First-principles data

Crystal	Symmetry	Case	Functional	Remark	Cell volume per atom [Å³/atom]	lab value
hexagonal Mn5Si3	P63/mcm, hexagonal	ε_biax = +1.5% in the (0001) plane	r2SCAN	-	11.2	unstrained Mn5Si3 (P63/mcm): volume = 12.44 Å³/atom (diffraction)
rhombohedral SnSi3	R3m, rhombohedral	-	SevenNet-0 (machine-learned potential)	-	23.5	-
hexagonal WCrSb2	P-6m2, hexagonal	-	rSCAN	not the ground state; doubtful: it relaxed to a cell whose proportions differ from the given one's by over 8%	21.0	-
tetragonal Pb2AlTaO6	P4/mmm, tetragonal	-	MACE-MPA-0+D3(BJ) (machine-learned potential)	-	12.5	-
tetragonal HfTiNbN3	I4mm, tetragonal	ε_biax = +3% in the (110) plane	PBE	-	11.4	-
B2 ScRu	Pm-3m, cubic	ε_biax = +1.5% in the (001) plane	PBEsol	-	16.2	unstrained ScRu (Pm-3m): volume = 16.43 Å³/atom (diffraction)
tetragonal Ca2MoFeSi2	P-4m2, tetragonal	-	PBEsol	-	19.5	-
cubic Mg2Sb	Fm-3m, cubic	-	PBEsol	-	26.8	-
orthorhombic AgVTiO4	Cmcm, orthorhombic	-	PBE+U	-	12.2	-
trigonal TiSSe	P3m1, trigonal	-	PBE+D3(BJ)	-	19.3	-
cubic dimagnesium silicide	Fm-3m, cubic	-	r2SCAN+D3(BJ)	-	20.7	volume = 21.22 Å³/atom (diffraction)
Pb4C3Ge	P-4m2	-1.5% biaxial strain in the (001) plane	PET-OMAD-S (machine-learned potential)	-	20.9	-